Calculated properties

[SevenNet-0 (machine-learned potential)] ScHfAu4Si2 (Amm2) (remark: doubtful: it relaxed to a cell whose proportions differ from the given one's by over 8%): volume = 18 Å³/atom
[EAM (force field)] Ta7Co (Pm-3), +1.5% biaxial strain in the (001) plane: volume = 18 Å³/atom
[HSE06] indium monosulfide (I4/mmm), pressure: 1 GPa: volume = 22 Å³/atom; vs experimental value: InS (Pnnm) at ambient pressure: volume 23.29 Å³/atom (diffraction)
[MACE-MPA-0 (machine-learned potential)] silver lanthanum tungstate (I-4), +1% strain applied along the [110] axis: volume = 15 Å³/atom
[r²SCAN] Hf3PbO (Cmcm), (010) biaxial strain, ε = -3%: volume = 18 Å³/atom
[PBEsol] Co2Pb3 (P-3m1): volume = 20 Å³/atom
[r²SCAN] La2GaAl2Sn (Imm2): volume = 26 Å³/atom
[PBEsol] BaCaSeTe (R3m): volume = 33 Å³/atom
[HSE06+D3(BJ)] C6HF5O (Cc), -1% uniaxial strain along [100]: volume = 12 Å³/atom; vs experimental value: unstrained C6HF5O (Cc): volume 12.02 Å³/atom (292 K, diffraction)
[PBEsol] Cu4Zn5 (I4/mmm), (001) biaxial strain, ε = -1%: volume = 12 Å³/atom
[PET-OMat-S (machine-learned potential)] Y4BiSb3 (Cmmm), at 2 GPa: volume = 29 Å³/atom
[r2SCAN+SOC] SrZnBiF (P4/nmm): volume = 23 Å³/atom